Calculated properties

Formula  Symmetry  System  lab value  Functional  Atomic volume [A^3/atom]
MoSSe  P63mc  -  -  PBE+D3(BJ)  18.4
cubic Ag (elemental silver)  Fm-3m  -  volume 16.87 Å³/atom (diffraction)  LDA  16.0
orthorhombic ordered Ge₀.₉Si₀.₁  Imm2  -  -  GFN1-xTB (tight binding)  24.1
Ta2S5  Pmm2  -  -  SevenNet-0 (machine-learned potential)  22.6
orthorhombic Hf1 O8 Ti2 W1  Cmmm  -2% axial strain in the [100] direction  -  r2SCAN  11.0
Cu2AuAg  Pmm2  -  -  PBEsol  14.4
orthorhombic AlOCl (aluminum oxide chloride)  Pmmn  -  volume 16.71 Å³/atom (diffraction)  rev-vdW-DF2  14.9
zinc-blende ZnS  F-43m  -  volume 19.84 Å³/atom (diffraction)  r2SCAN+D3(BJ)-ATM+SOC  19.4
alpha-GeTe  R3m  -  GeTe (Fm-3m): volume 27.27 Å³/atom (diffraction)  PET-MAD-S 1.6 (machine-learned potential)  27.8
rhombohedral Li1 Nb1 Se3  R-3c  at p = 4 GPa  -  vdW-DF-cx  21.1
orthorhombic Ge1 Hf1 Se8 Ti2  Pmm2  -  -  r2SCAN+rVV10  24.4
tetragonal O2 Sn1 Zn1  P4mm  at p = 2 GPa  -  PET-OMat-S+D3(BJ) (machine-learned potential)  15.3